{"formula": "YBi2OsO7", "sg": "Amm2", "xc": "r2SCAN", "density [g/cm³]": 8.86, "energy above competing phases [meV/atom]": 19, "cohesive energy [eV/atom]": 5.18}
{"formula": "VOF", "sg": "No. 10", "xc": "r²SCAN+U", "magnetic moment [μB/atom]": 0.00}
{"formula": "ScS", "sg": "P63/mmc", "xc": "r²SCAN+rVV10", "magnetic moment [μB/atom]": 0.00}
{"formula": "Be3Mn3B4O13Br", "sg": "No. 219", "xc": "a learned potential, on a structure that the potential relaxed and DFT didn't", "volume by a learned potential, on a structure that it relaxed and DFT didn't [Å³ per atom]": 9.02, "formation energy by a learned potential, on a structure that it relaxed and DFT didn't [eV per atom]": -2.497, "energy above rivals by a learned potential, on a structure that it relaxed and DFT didn't [meV per atom]": 68}
{"formula": "Fe6Ta4O19", "sg": "P-31m", "xc": "HSE06", "calculated band gap [eV]": 3.59}
{"formula": "Ir2WTe6", "sg": "No. 8", "xc": "r²SCAN+rVV10", "calculated band gap [eV]": 0.00}
{"formula": "BaNb2Co2As4", "sg": "No. 53", "xc": "r²SCAN+rVV10", "formation energy [eV/atom]": -0.63}
{"formula": "AgTiO2", "sg": "Pmn21", "xc": "r²SCAN+U", "magnetic moment [μB/atom]": 0.00}
{"formula": "BaMg2Sn", "sg": "I4/mmm", "xc": "r2SCAN", "density [g/cm³]": 3.60, "energy above competing phases [meV/atom]": 239, "cohesive energy [eV/atom]": 2.47, "states at Fermi level [per eV per atom]": 0.56}
{"formula": "InSbSiSe5", "sg": "No. 156", "xc": "r²SCAN+rVV10", "volume [Å³/atom]": 27.4}
{"formula": "WCoB", "sg": "No. 62", "xc": "r²SCAN, at 300 K with vibrations", "volume at 300 K with vibrations by r2SCAN [Å³ per atom]": 10.16, "lab value": "volume = 10.20 Å³/atom (diffraction)"}
{"formula": "Cu2NiIn", "sg": "No. 225", "xc": "r2SCAN", "formation energy [eV/atom]": 0.03}
{"formula": "LaMnFeCrN4", "sg": "P1", "xc": "r2SCAN", "magnetic moment [μB/atom]": 0.04}
{"formula": "Ge2Si", "sg": "No. 2", "xc": "r2SCAN", "calculated band gap [eV]": 0.73}
{"formula": "Ag2InAlO4", "sg": "C2/m", "xc": "r2SCAN", "volume [Å³/atom]": 12.8}
{"formula": "LiIrS2", "sg": "No. 164", "xc": "r²SCANh", "magnetic moment [μB/atom]": 0.00}